Calculated properties

| Compound | Space group | Case | Functional | Remark | Result |
|---|---|---|---|---|---|
| monoclinic K$_{2}$Y$_{4}$(CN$_{2}$)$_{7}$ | No. 12 | - | HSE06 hybrid DFT | - | calculated direct band gap 3.74 eV |
| (1 0 0)-oriented rock salt ThN surface | - | slab: large | BEEF-vdW, on RPBE's structures | - | BEEF-vdW hydrogen adsorption energy E$_{ads}$ -0.50 eV |
| monoclinic K$_{2}$HgCdF$_{6}$ | No. 14 | - | r2SCAN+rVV10 | - | bulk modulus B$_{0}$ 59 GPa |
| cubic Ga$_{4}$As$_{3}$N | No. 215 | - | r2SCAN meta-GGA | - | mean atomic volume 19.4 Å³ per atom |
| (10$\bar{1}$1)-oriented rhombohedral ordered Sn$_{0.75}$Ge$_{0.25}$Te surface | No. 160 | same orientation, cut at a different position | r2SCAN+rVV10 | - | specific surface energy 0.36 J/m² |
| hexagonal Au | No. 194 | - | r2SCAN+rVV10 | - | net magnetic moment μ 0.00 Bohr magnetons per atom |
| LaCo2B2 | I4/mmm | (105) surface, no spin | r2SCAN+rVV10 | - | specific surface energy 2.20 J/m² |
| Ho3Ni6Al2 | Im-3m | - | r2SCAN meta-GGA | - | shear modulus G 59 GPa; elastic modulus (E) 151 GPa |
| cubic Cs$_{2}$SiF$_{6}$ | No. 225 | - | r2SCAN+rVV10 | - | shear modulus G 8 GPa; elastic modulus (E) 21 GPa |
| Mn2Fe3NiSi2 | P42/nnm | - | r2SCAN meta-GGA | - | ΔH$_{f}$ -0.24 eV/atom |
| (1 1 3)-oriented orthorhombic Zr$_{3}$As surface | No. 63 | - | r2SCAN meta-GGA | - | work function φ 3.50 eV |
| triclinic K$_{12}$Ti$_{11}$WS$_{30}$ | No. 1 | - | r2SCANh | - | calculated bandgap 1.14 eV |
| monoclinic GdHf$_{16}$V(CN$_{2}$)$_{9}$N$_{18}$ | No. 8 | - | r2SCAN meta-GGA | - | bulk modulus B$_{0}$ 172 GPa |
| triclinic CuZn$_{7}$SnGe$_{7}$N$_{15}$ | No. 1 | NM calculation | r2SCAN meta-GGA | - | mean atomic volume 11.8 Å³ per atom |
| CrVO3 | R-3 | - | HSE06 hybrid DFT | - | calculated direct band gap 2.77 eV; mass density 5.09 g/cm3; decomposition energy ΔE$_{d}$ (compound minus competing phases) 5 meV per atom |
| tetragonal ScPt$_{4}$Zn$_{3}$ | No. 123 | - | r2SCAN meta-GGA | - | ΔH$_{f}$ -0.79 eV/atom |
| monoclinic Ba$_{2}$Ca(O$_{2}$)$_{3}$ | No. 15 | - | r2SCAN meta-GGA | - | ΔH$_{f}$ -2.08 eV/atom |
| Li2Si7As6 | C2/m | - | r2SCAN+rVV10 | - | net magnetic moment μ 0.00 Bohr magnetons per atom |
| rhombohedral HfAl$_{4}$C$_{4}$ | No. 166 | - | r2SCAN meta-GGA | - | mean atomic volume 11.7 Å³ per atom |
| triclinic Tl$_{23}$Cu$_{8}$MoIBr$_{47}$ | No. 1 | - | r2SCAN+U+rVV10 | the magnetic order is undecided | maximum local moment m$_{max}$ 2.32 Bohr magnetons; magnetization 0.01 T; ferromagnetic stabilization energy relative to the lowest competing magnetic order 0.0 meV per magnetic atom |
| rhombohedral Mg$_{5}$Zn$_{2}$O$_{7}$ | No. 166 | substitutional gallium on the magnesium site (GaMg) | a hydrogen-like model (on r2SCAN's band mass) | a hydrogen-like estimate | E$_{C}$ − E$_{D}$ for Ga (HSE06) 0.03 eV; HSE06 depth of the defect's deepest level from the nearer band edge 0.03 eV |
| tetragonal Zr$_{4}$NbAgIn$_{2}$ | No. 140 | - | r2SCAN meta-GGA | the magnetic order is undecided | maximum local moment m$_{max}$ 0.54 Bohr magnetons; magnetization 0.00 T; absolute spin polarisation at the Fermi level 0.00 %; ferromagnetic stabilization energy relative to the lowest competing magnetic order -2.2 meV per magnetic atom |
| hexagonal Sr$_{2}$MgGeTe | No. 194 | - | r2SCAN+rVV10 | - | shear modulus G 29 GPa; elastic modulus (E) 69 GPa |
| monoclinic Ti$_{2}$TaO$_{6}$ | No. 12 | - | r2SCAN+U | - | ΔH$_{f}$ -3.21 eV/atom |
| (0 0 1)-oriented orthorhombic RhPt$_{6}$Ge surface | No. 38 | - | r2SCAN meta-GGA | - | specific surface energy 1.32 J/m² |
| (0 1 1)-oriented orthorhombic CaCdHf$_{2}$O$_{6}$ surface | No. 26 | - | r2SCAN meta-GGA | - | specific surface energy 1.40 J/m² |
| Sr7Ge2Te3 | C2/m | - | HSE06 hybrid DFT | - | calculated bandgap 0.46 eV |
| PrAlO3 | R-3c | ion: Cu, by: interstitial, directions: 1 | r2SCAN (on a learned potential's structures, which DFT didn't relax again where its forces were small, with any size correction from that potential's own relaxations) | - | diffusion barrier of interstitial copper along the most favourable path 1.28 eV |
| tetragonal LaPrHo$_{2}$Sb$_{2}$Se$_{2}$ | No. 139 | - | GGA-PBEsol | 4f moments left out | net magnetic moment μ 0.00 Bohr magnetons per atom |
| cubic Ti$_{16}$Os$_{16}$Ir$_{16}$Ga$_{15}$Ge | No. 217 | pH: 7 | a Pourbaix diagram (r2SCAN, with tabulated energies of ions and oxides) | - | aqueous decomposition free energy ΔG$_{pbx}$ at 0 V and pH 7 0.73 eV/atom; dissolved plus gaseous atom fraction on an O- and H-free basis (pH = 7, E = 0 V) 0.00 %; volume of oxygen-bearing solid decomposition products relative to the original volume at 0 V and pH 7 1.0 |
| orthorhombic BaCu$_{2}$O$_{4}$ | No. 62 | - | r2SCAN meta-GGA | - | shear modulus G 26 GPa; elastic modulus (E) 68 GPa |
| Mn3Al2Si3O12 | Ia-3d | - | HSE06 hybrid DFT | - | calculated bandgap 5.38 eV |